| formula | symmetry | case | functional | remark | result | experimental value |
|---|---|---|---|---|---|---|
| Cs3Sb2Br9 | P-3m1 | gap: HSE06, wavelength: 589, thickness: 500 | r2SCAN with spin-orbit coupling, by independent particles and with the shift to HSE06's gap, at long wavelengths | - | index of refraction n(λ → ∞) at the independent-particle level with spin-orbit effects 2.13; independent-particle birefringence in the long-wavelength limit including SOC 0.002 | - |
| AlFe3(211) | #223 | - | r2SCAN | - | surface formation energy 2.02 J m⁻² | - |
| Al2Mg2O5 | #12 | - | r2SCAN | - | volume 9.4 Å^3/atom | - |
| Cl4Mn3Te2 | #14 | - | r2SCAN+rVV10 | - | volumetric mass density 4.20 g/cm3; ΔE vs. competing phases 77 meV atom⁻¹; cohesive energy 3.47 eV/atom | - |
| F4O3TaV | #6 | - | r2SCAN | - | volumetric mass density 4.59 g/cm3; ΔE vs. competing phases 25 meV atom⁻¹; cohesive energy 5.79 eV/atom | - |
| Cu4Li22O13 | #12 | - | r2SCAN | - | enthalpy of formation -1.74 eV/atom | - |
| In2La5Ru3 | #199 | - | r2SCAN | - | G-modulus 11 GPa; elastic modulus 32 GPa | - |
| Sc2Se3 | #162 | - | r2SCAN+rVV10 | - | enthalpy of formation -1.93 eV/atom | - |
| InS | #58 | - | r2SCAN | - | volume 24.9 Å^3/atom | volume 23.29 Å³/atom (diffraction) |
| B3CsF12Mg | #167 | - | HSE06 | - | calculated smallest direct gap 10.30 eV | - |
| As2S2Te | #14 | - | r2SCAN+rVV10 | - | volume 25.9 Å^3/atom | - |
| CaCoCrWSe6 | P1 | - | r2SCAN | the magnetic order is undecided | net magnetic moment μ 0.17 μ_B/atom | - |
| InSbSe5Si | #2 | - | r2SCAN+rVV10 | - | enthalpy of formation -0.46 eV/atom | - |
| IrSe6SnTe | #149 | - | r2SCAN+rVV10 | - | volume 24.5 Å^3/atom | - |
| Nb2Ni3P4 | #11 | - | r2SCAN+rVV10 | - | enthalpy of formation -0.76 eV/atom | - |
| MnPdZn | P4/mmm | (110) surface | r2SCAN | - | surface formation energy 1.53 J m⁻² | - |